Benchmark for C2H6ClN5 (P212121)

Volume
- calculated, r2SCAN+rVV10: 9.71 Å³/atom
- experiment: 10.23 Å³/atom (293 K, diffraction)